How well do first-principles methods describe Ag3AuTe2 (I4132)?

Volume. Calculations give 23.86 Å³/atom with r2SCAN, 24.14 Å³/atom with r2SCAN0, 23.21 Å³/atom with r2SCAN+rVV10, 24.48 Å³/atom with SevenNet-0 (machine-learned potential) and 22.34 Å³/atom with PBEsol. Experiment gives 23.30 Å³/atom (diffraction) and 23.37 Å³/atom (diffraction).

Bulk modulus. Calculations give 53 GPa with r2SCAN+rVV10 and 46 GPa with r2SCAN. In the lab it is 52 GPa (cubic petzite, powder, high-pressure XRD).

Lattice constant a. Calculations give 10.46 Å with r2SCAN. Experiment gives 10.38 Å (petzite (cubic), 298 K, natural specimen, X-ray diffraction).